Calculations on LiHgCl3 (C2/m) with PET-OMat-S+D3(BJ) (machine-learned potential) yield a formation energy per atom of -1.28 eV/atom.

With PET-OMat-S (machine-learned potential), we obtain for IrNi3La4 (Pm, No. 6) a formation energy per atom of -0.36 eV/atom.

Calculations on Zn2Co2La4BC (I4/mmm, No. 139) with PBEsol yield a formation energy per atom of -0.16 eV/atom.

With optB86b-vdW, we obtain for CoPSe (Pmn21) (remark: doubtful: it includes the strain energy of another functional's geometry) a formation energy per atom of -0.49 eV/atom.

With r²SCAN+SOC, we obtain for AgCu (Amm2) (remark: doubtful: it includes the strain energy of another functional's geometry) a formation energy per atom of 0.37 eV/atom.

With PBEsol, we obtain for Ag4ScY (C2/m, No. 12) a formation energy per atom of -0.33 eV/atom.

Calculations on Ru3CaB2 (P6/mmm, No. 191) with LDA yield a formation energy per atom of -0.26 eV/atom.

With PET-OMat-S (machine-learned potential), we obtain for ZrHf3S2Se4Te2 (Cm, No. 8) (remark: doubtful: it includes the strain energy of another functional's geometry) a formation energy per atom of -1.27 eV/atom.

With mBEEF, we obtain for Co5Ti (P-62m, No. 189) (remark: doubtful) a formation energy per atom of -0.08 eV/atom.

Calculations on Pd3Ir3Ge2Si (P-6, No. 174) with r²SCAN yield a formation energy per atom of -0.35 eV/atom.

With HSE06+D3(BJ), we obtain for SiGeS2Se2 (Imma) a formation energy per atom of -0.52 eV/atom.

Calculations on Au8SF6 (R-3, No. 148) with PBEsol+D3(BJ) (remark: doubtful: it includes the strain energy of another functional's geometry) yield a formation energy per atom of -0.28 eV/atom.

With PBEsol, we obtain for PtAs2 (platinum diarsenide) (C2/c, No. 15) a formation energy per atom of -0.34 eV/atom. When PtAs2 (Pa-3) is measured, the formation enthalpy is -176 kJ/mol (give or take 0.051, at 298 K, from decomposition pressures by torsion effusion).

With HSE06, we obtain for TaTi2C3 (Immm, No. 71) a formation energy per atom of -1.00 eV/atom.

Calculations on Cd4SeSPo2 (I-4, No. 82) with r²SCAN yield a formation energy per atom of -0.56 eV/atom.

With PBEsol, we obtain for Mg2CaTe3 (P-3m1, No. 164) a formation energy per atom of -1.10 eV/atom.